DFT results

Q: What does DFT (r2SCAN) give for CuIr₃Zr₂Si₄ (P-4m2)?
A: The formation energy from the elements is -0.85 eV/atom.

Q: What does r2SCAN+rVV10 give for Ge₂Sb₂Se₅ (P-3m1) (P-3m1-type order, 29% pairs of dissimilar atoms)?
A: The unit-cell edge length a is 3.997 angstrom, the unit-cell edge length c is 16.18 angstrom, the crystal density is 5.813 g/cm³ and the mean NN distance is 2.792 angstrom.

Q: What does DFT-PBEsol give for CsSiN (P4/nmm)?
A: The calculated band gap is 2.41 eV.

Q: What does DFT-PBEsol give for AlGa₄BP₆ (P3m1)?
A: The formation energy from the elements is -0.31 eV/atom.

Q: What does DFT-PBEsol give for GaYO₃ (Pm-3m) (in the LaGaO₃ lattice)?
A: The calculated Eg (direct) is 3.334 eV.

Task: estimate the DFT (r2SCAN) result for SrMnIn3 (Pm-3m).
Answer: volume per atom 27.3 A^3/atom

Q: What does DFT (r2SCAN) give for marcasite FeS₂ ([010] axis strained uniaxially by +2.4%)?
A: The longest Fe–X distance (X = first-shell neighbor) is 2.271 angstrom and the avg. transverse strain εT is -0.186 %.

Q: What does DFT-PBEsol give for PtAgCuAl (Pmmm)?
A: The lowest Γ-point phonon frequency excluding acoustic modes (imaginary reported as negative) is 88.20 1/cm.

Task: estimate the DD-r2SCANH result for α-CF4 (C2/c).
Answer: calculated Eg (direct) 17.32 eV

Task: estimate the EAM (force field) result for Pt2Pd3 (I4/mmm).
Answer: compression modulus 253 GPa

Task: estimate the SevenNet-l3i5 (machine-learned potential) result for Hf₂InYO₇ (Imma).
Answer: formation energy from the elements -3.01 eV/atom

Q: What does N12 give for In₃CuAg₁₂ (P4/mmm) ([110] axis strained uniaxially by +2.4%)?
A: The DOS near EF (about ±0.4 eV) is 0.291 states/eV per atom.

Task: estimate the SOGGA result for Rb₂I₃BrF₂ (Amm2) (Amm2-type order, 0% pairs of dissimilar atoms) (remark: doubtful: it includes the strain energy of another functional's geometry).
Answer: energy relative to the I4mm ordering 21.76 meV atom⁻¹

Task: estimate the DFT (r2SCAN) result for FeMn₃Ti₄ (I4/mmm).
Answer: volume per atom 12.9 A^3/atom

Q: What does hybrid DFT (HSE06) give for Ni₂Pt₃Ti₅Ge₅ (C2) (under 5 GPa)?
A: The longest Ni–X distance (X = first-shell neighbor) is 2.449 angstrom and the relative change in volume ΔV/V0 is -2.753 %.

Q: What does r2SCAN+D3(BJ) give for TaS₂ (R-3m) (under 0.5 GPa)?
A: The unit-cell edge length a is 3.357 angstrom, the unit-cell edge length c is 35.59 angstrom, the crystal density is 7.030 g/cm³, the mean NN distance is 2.463 angstrom, the d_min(Ta–first shell) is 2.462 angstrom and the longest Ta–X distance (X = first-shell neighbor) is 2.463 angstrom.
In experiments on TaS2 (6R, R-3m) at ambient pressure, a = 3.335, c = 35.85 Å. In experiments on TaS2 (phase not stated) at ambient pressure, the density is 6.86 g/cm³.

Q: What does HSE06@PBE give for SnBrCl (Cmmm)?
A: The calculated Eg (direct) is 2.568 eV.

Q: What does DFT-PBEsol give for Pt9AlSn2 (P4/mmm)?
A: The formation energy from the elements is -0.51 eV/atom.

Task: estimate the optB88-vdW result for 2H-NbSe₂ (P6₃/mmc) ([1-100] axis strained uniaxially by +4.5%).
Answer: calculated band gap 0.00 eV
Experiment gives unstrained NbSe2 (P63/mmc) a band gap of 0 eV (a metal, no gap).

Task: estimate the PET-OMat-S (machine-learned potential) result for TiTa2CrN4 (R3m).
Answer: elastic stiffness constant C44 134.1 GPa, Poisson's ratio (Voigt–Reuss–Hill average) 0.325, polycrystalline longitudinal sound velocity 5.861 km s⁻¹, S-wave velocity of the polycrystalline material 2.987 km s⁻¹ and Debye temperature (elastic) 462.6 K

Task: estimate the DFT-PBEsol result for Ni₃Li₂As (R-3m).
Answer: volume per atom 12.5 A^3/atom

Task: estimate the DFT-PBEsol result for Al₅CoNi₄ (P4/mmm).
Answer: DOS near EF (about ±0.2 eV) 0.476 states/eV per atom, modulus of rigidity (Hill average) 75.81 GPa, Young's modulus (Voigt–Reuss–Hill average) 199.1 GPa, elastic stiffness constant C11 225.2 GPa, elastic stiffness constant C12 152.1 GPa and elastic stiffness constant C13 156.1 GPa

Q: What does DFT-PBEsol give for Au₃Nb₄ (P6/mmm)?
A: The elastic stiffness constant C33 is 362.2 GPa, the elastic stiffness constant C44 is 79.12 GPa, the Poisson's ratio (Voigt–Reuss–Hill average) is 0.335, the polycrystalline longitudinal sound velocity is 4.787 km s⁻¹, the S-wave velocity of the polycrystalline material is 2.383 km s⁻¹ and the Debye temperature (elastic) is 307.0 K.

Q: What does r2SCANh give for Ruddlesden-Popper Ba2SnO4 (I4/mmm)?
A: The calculated band gap is 4.33 eV.

Q: What does hybrid DFT (HSE06) give for Sr2PtNiO6 (R-3) (-1.5% biaxial strain in the (11-20) plane)?
A: The calculated Eg (direct) is 0.895 eV.

Q: What does hybrid DFT (HSE06) give for OsUB₄ (Cmmm)?
A: The calculated band gap is 0.00 eV.

Task: estimate the hybrid DFT (HSE06) result for Ni2AuSn (Ama2) (at 4 GPa).
Answer: calculated band gap 0.00 eV

Task: estimate the hybrid DFT (HSE06) result for ZnNa₂Br₂I₂ (P1).
Answer: calculated band gap 4.46 eV

Task: estimate the DFT-PBEsol result for Li₅PTe (P4/mmm).
Answer: electron effective mass m* 0.43 m_e

Task: estimate the rVV10 result for C₄HN₅ (P2₁/c).
Answer: volume per atom 12.2 A^3/atom
In experiments on C4HN5 (P21/c), the volume is 12.52 Å³/atom (110 K, diffraction).

Q: What does OFR2 give for Al₃AgNi₂Y₃ (P-62m) (remark: doubtful: it includes the strain energy of another functional's geometry)?
A: The formation energy from the elements is -0.52 eV/atom.

Q: What does DFT-PBEsol give for CoRhScSi₂ (C2) ([100] axis strained uniaxially by +0.5%)?
A: The DOS near EF (about ±0.4 eV) is 0.517 states/eV per atom, the ΔE vs. the undeformed cell is 0.302 meV atom⁻¹ and the σ (uniaxial, tension positive) is 1.304 GPa.